First-principles data

- CdZnSSe [Pmn21], (110) surface, 14.0 Å film: HISS calculated smallest direct gap 2.895 eV; vs measured: Cd0.5Zn0.5S0.5Se0.5 (wurtzite, P63mc): band gap 2.45 eV (film, 300 K, optical transmission)